DFT results

Formula, Symmetry, System, expt., Functional, Result
Al4TaC5, I4/m, -, -, PBEsol, average DOS within approximately ±0.2 eV of the Fermi level 0.487 states/eV per atom
C6H2Cl2O4, P21/c, -1% biaxial strain in the (001) plane, "unstrained C6H2Cl2O4 (P21/c): volume 12.31 Å³/atom (100 K, diffraction)", HSE06+D3, average volume per atom 12.6 Å3/atom
Nb2NiAl3, R-3m, -, -, HSE06, average DOS within approximately ±0.2 eV of the Fermi level 0.417 states/eV per atom; G_Hill 118.8 GPa; E_Hill 289.2 GPa; second-order elastic constant C11 322.2 GPa; second-order elastic constant C12 73.33 GPa; second-order elastic constant C13 101.8 GPa
ordered HgSe0.5Te0.5, I-42m, -, -, Stillinger-Weber (force field), average volume per atom 30.8 Å3/atom
ScZr5, Cm, at 2 GPa, -, HSE06, average volume per atom 23.1 Å3/atom
Ti3Ni4Ge4, Immm, -1% biaxial strain in the (001) plane, -, vdW-DF3-opt1, "average DOS within approximately ±0.4 eV of the Fermi level 0.600 states/eV per atom; energy relative to the unstrained structure 3.129 meV atom⁻¹; average in-plane normal stress (+ tensile, − compressive) -3.366 GPa"
Pb4MgSeTe4, I4/mmm, on the lattice of Pb4CdSeTe4, -, HSE06, onset energy of strong light absorption (abs. coeff. 10/μm) 1.677 eV; reflectance at 589 nm 56.77 %; index of refraction n for 589 nm light 6.009; imaginary part of the refractive index at 589 nm 2.544; index of refraction n for 193 nm light 1.331; imaginary part of the refractive index at 193 nm 1.404
NbCoNi2Si5, Imm2, -, -, SOGGA11, computed bandgap 0.00 eV